Computed values

* intermetallic Sc₃WRu₄ (P4/mmm, No. 123): SOGGA volume 15.5 Å³/atom
* O4 Sb1 W1 (Pnc2, No. 30): HSE12s volume 15.3 Å³/atom
* InNiO2 (C2/m): PET-OMat-S (machine-learned potential) (remark: doubtful: it relaxed to a cell whose proportions differ from the given one's by over 8%) volume 13.3 Å³/atom
* yttrium nickel phosphide YNiP (P6₃/mmc, No. 194): TPSS volume 16.7 Å³/atom
* intermetallic NiRu₃Cu₈ (P-3m1, No. 164): BEEF-vdW volume 12.7 Å³/atom
* FeNi5Ga2 (I4/mmm): PET-OMat-S (machine-learned potential) volume 11.6 Å³/atom
* ordered Ga₀.₄Al₀.₆As (I-4m2, No. 119): DFT-HSE06 volume 22.9 Å³/atom
* potassium silver selenide KAgSe (P4/nmm, No. 129): r2SCANh volume 26.0 Å³/atom [observed: volume 25.84 Å³/atom (diffraction)]
* rutile GeO₂ (P4₂/mnm, No. 136), [001] axis strained uniaxially by +0.8%: rigid-ion Morse (force field) volume 9.4 Å³/atom [observed: unstrained GeO2 (P42/mnm): volume 9.26 Å³/atom (diffraction)]
* intermetallic Ti₃TaIr₂ (Cmmm, No. 65): r2SCAN+rVV10+SOC volume 15.3 Å³/atom
* intermetallic TiW₃ (P4/mmm, No. 123): DFT-PBEsol volume 15.5 Å³/atom
* S1 Se1 Te2 Zr2 (P3m1, No. 156), (0001) biaxial strain, ε = -1%: r2SCAN+rVV10 volume 27.3 Å³/atom
* intermetallic Ti₂VW (Fm-3m, No. 225): PET-OMat-S (machine-learned potential) volume 15.8 Å³/atom
* intermetallic ScCdSn (Cmcm, No. 63): optPBE-vdW volume 23.0 Å³/atom
* intermetallic TiPdNiAl (F-43m, No. 216): OFR2 volume 13.7 Å³/atom
* LuGaAl2S6 (R3m): DFT-PBEsol volume 21.0 Å³/atom